Simulation summary

formula, space group, case, functional, remark, result, lab value
wurtzite-derived ZnSiN2, -, -, LDA, -, calculated band gap 3.49 eV, -
Ga3Al2P3As2, R3m, -, SCAN, -, calculated band gap 1.49 eV, -
In2GaAlSb4, R3m, (0001) plane strained biaxially by +2%, PET-OMat-S (machine-learned potential), -, volume 34.3 Å³/atom, -
FeGeSi, Cmmm, -, PET-OMat-S (machine-learned potential), -, formation energy -0.14 eV/atom, -
rock-salt VN, Fm-3m, -, LDA, -, density of states within about 0.2 eV of the Fermi level 0.866 states/eV per atom; mean Fermi velocity 4.325 10⁵ m/s, -
Li6CSe, P-6m2, under an applied pressure of 9 GPa, r2SCAN, -, density of states within about 0.2 eV of the Fermi level 0.091 states/eV per atom, -
W2MoReSe8, Pm, -, PBE+D3(BJ), -, density of states within about 0.4 eV of the Fermi level 0.298 states/eV per atom, -
NaCrSe2, R-3m, "uniaxially strained by +1.5% along [1-100], zero transverse strain", PBEsol, -, "largest spin moment on one atom 2.806 μB; energy relative to the unstrained cell 1.316 meV/atom; uniaxial stress, positive in tension 1.622 GPa", "unstrained NaCrSe2 (R-3m): ordered moment 2.3 μB (for Cr, neutron diffraction)"
AgCu2AuSn2, I4mm, -, PBEsol, -, volume 17.8 Å³/atom, -
Si2GeC, P-4m2, -, GFN1-xTB (tight binding), -, density of states within about 0.2 eV of the Fermi level 0.106 states/eV per atom, -
CuO, P4_2/mmc, (001) plane strained biaxially by -1.5%, PBE, -, lattice constant a 2.913 Å; lattice constant c 5.239 Å; density 5.943 g/cm³; mean distance to the nearest neighbour 1.959 Å; shortest distance from Cu to its first shell of neighbours 1.959 Å; longest distance from Cu to its first shell of neighbours 1.959 Å, unstrained CuO (C2/c): density 6.5 g/cm³ (298 K)
Co2Ni2SiGe3, Pm, (001) plane strained biaxially by -0.8%, SevenNet-l3i5 (machine-learned potential), -, "energy relative to the unstrained cell 0.842 meV/atom; mean in-plane stress, positive in tension -1.316 GPa", -
CdZnS2, R3m, (0001) plane strained biaxially by -3%, PBE, -, volume 22.0 Å³/atom, -
Ga3AlAs3Sb, P3m1, (10-10) plane strained biaxially by -2.4%, PET-OMat-S (machine-learned potential), -, "energy relative to the unstrained cell 10.85 meV/atom; mean in-plane stress, positive in tension -2.947 GPa", -
CoPS3, C2/m, -, rev-vdW-DF2, -, mean distance from the Co site to its 6 nearest neighbours 2.295 Å, -
InGaScAlS6, R3, -, WC, -, electron effective mass 0.50 m_e, -
Mg2CdZnS4, Pm, (010) plane strained biaxially by +2.25%, PBEsol, -, longest distance from Zn to its first shell of neighbours 2.383 Å; strain normal to the (010) plane -1.950 %, -
MnFe3B4, Pm, "+2% biaxial strain in the (001) plane, other dimensions held", r2SCAN, -, density of states within about 0.2 eV of the Fermi level 0.515 states/eV per atom; spin polarisation near the Fermi level -17.95 %; largest spin moment on one atom 2.505 μB, -
PbTiCSn, P3m1, -, LDA, -, volume 20.6 Å³/atom, -
AlSb, -, -, MACE-MPA-0 (machine-learned potential), -, volume 29.9 Å³/atom, volume 28.86 Å³/atom (diffraction)
Sr2TiNbO6, P4/mmm, under uniaxial strain of +0.5% in the [100] direction, PW91, -, density of states within about 0.2 eV of the Fermi level 0.201 states/eV per atom, -
Mo7CrN8, Cm, -1.5% biaxial strain in the (001) plane, PBE, -, longest distance from Cr to its first shell of neighbours 2.185 Å; strain normal to the (001) plane 0.953 %, -
Ba2BiTaO6, Pmm2, -, HSE06@PBE, -, calculated band gap 3.04 eV, "Ba2BiTaO6 (R-3): band gap 3.2 eV (film, 40 nm, optical absorption)"
Mn3NiCu2Al6, P2/m, under an applied pressure of 3 GPa, PBE, -, density of states within about 0.4 eV of the Fermi level 0.457 states/eV per atom; spin polarisation near the Fermi level -18.69 %; largest spin moment on one atom 2.093 μB, -
Sn3SSe5, -, "2D sheet, strained +1% along both in-plane axes", PBEsol, -, "hole mass (harmonic mean over directions) 0.393 m_e; energy relative to the unstrained cell 2.128 meV/atom; mean in-plane stress, positive in tension 0.793 N/m", -
MgZn2O3, Cm, (100) plane strained biaxially by +3.6%, r2SCAN, -, "hole mass (harmonic mean over directions) 0.797 m_e; energy relative to the unstrained cell 18.20 meV/atom; mean in-plane stress, positive in tension 6.868 GPa", -
Ga2AlSb3, P3m1, +2% biaxial (10-10) strain at constant perpendicular cell length, PET-MAD-S 1.6 (machine-learned potential), without LO-TO splitting, highest zone-center phonon 314 cm-1, -
Rb2LiVS4, Fddd, lattice fixed to that of Cs2LiVS4, PBE, -, hole mass (harmonic mean over directions) 2.401 m_e, -
In2HfZrSi2, P-3m1, -, SevenNet-l3i5 (machine-learned potential), -, volume 20.2 Å³/atom, -
CoNbO4, Cmmm, at 15 GPa, WC, -, volume 9.6 Å³/atom, CoNbO4 (C2/m) at ambient pressure: volume 11.76 Å³/atom (diffraction)
Ge3Cl8, P21/c, "+1.6% uniaxial strain along [010], other dimensions held", rev-vdW-DF2, -, "energy relative to the unstrained cell 0.677 meV/atom; uniaxial stress, positive in tension 0.549 GPa", -
FeMnB8, P2/m, -, SevenNet-l3i5 (machine-learned potential), -, lowest optical phonon at the zone centre (negative if imaginary) 61.14 cm⁻¹, -